Benchmark for Na5NiSO2 (P4/mmm)

Lattice constant c: calculated: PBEsol 7.993 Å; PBE 8.091 Å | expt.: 8.141 Å (diffraction)
Lattice constant a: calculated: PBEsol 4.555 Å; PBE 4.606 Å | expt.: 4.582 Å (diffraction)
Volume: calculated: MACE-MPA-0 (machine-learned potential) 19.78 Å³/atom; r2SCAN 18.35 Å³/atom; CHGNet 0.3.0 (machine-learned potential) 18.87 Å³/atom; PBEsol 18.43 Å³/atom; PBE 19.08 Å³/atom | expt.: 18.99 Å³/atom (diffraction)